Calculated properties

## MnNaO$_2$ [P2/c, no. 13]
r2SCAN+rVV10 results
largest on-site spin moment: 3.641 μB
measured: MnNaO2 (C2/m): ordered moment 2.92 μB (for Mn)

## TiPbBr$_6$ [R3, no. 146], nanosheet, 1 monolayer
DFT-LDA results
electron affinity: 5.34 eV

## rutile MoO2 [P42/mnm], (001) surface, 8.0 Å film
DFT (PBEsol) results
WF: 4.12 eV
measured: MoO2 (P21/c): work function 5.9 eV (photoemission spectroscopy)

## NbTaP$_2$ [Imm2, no. 44]
PET-MAD-S 1.6 (machine-learned potential) results
volume per atom: 15.9 Å^3/atom

## alpha-Bi$_2$Se$_3$, nanosheet, 3 layers thick
PBE+D3(BJ) results
cleaving energy: 0.41 J/m2

## MoSi2-type ZnTi$_2$ (1 1 0) surface, 10.6 Å thick layer
DFT (PBE) results
γ$_{surf}$: 1.86 J/m2

## Al$_3$ScO$_6$ [R3, no. 146], N on the O site (site 2 of 2), with 16.7% nitrogen
WC results
cell spin magnetic moment: 1 μB
largest on-site spin moment: 0.266 μB

## β-AlGaO$_3$ (1 0 0) surface, 11.9 Å thick layer
GLLB-SC results
calculated band gap: 5.86 eV
measured: AlGaO3 (alloy, R-3c): band gap 6.45 eV (film, XPS energy-loss onset)

## 3R-MoS$_2$, nanosheet, 2 layers thick
DFT-LDA results
remark: doubtful
electron affinity: 4.36 eV
measured: MoS2 (P63/mmc): electron affinity 4 eV

## 1H-CaAlSi [P-6m2]
r2SCAN meta-GGA results
DOS within ~0.2 eV of E$_F$: 0.316 states/eV per atom
Fermi velocity averaged over the Fermi surface: 6.951 10⁵ m/s

## SrMg2N2 [P-3m1]
HSE06 hybrid DFT results
calculated minimum direct band gap: 2.764 eV

## Sc2InN3 [I4/mmm], (110) surface, 6.9 Å film
DFT (PBE) results
calculated minimum direct band gap: 1.166 eV

## zinc-blende HfC (1 1 0) surface [F$\bar{4}$3m, no. 216], 3.6 Å thick layer
DFT (PBE) results
calculated minimum direct band gap: 0.687 eV

## Ti2SiGe3 [C2], (100) surface, 8.7 Å film
r2SCAN meta-GGA results
remark: doubtful: it includes the strain energy of another functional's geometry
γ$_{surf}$: 1.47 J/m2

## 3R-WS2 [R3m], sheet, 1 layer
PBE+D3(BJ) results
cleaving energy: 0.55 J/m2

## InGa2Al3N6 [P3m1], Ge substituting for Al (site 2 of 3), 1 in 9
DFT-LDA results
remark: doubtful
cell spin magnetic moment: 0.003 μB
largest on-site spin moment: 0.000 μB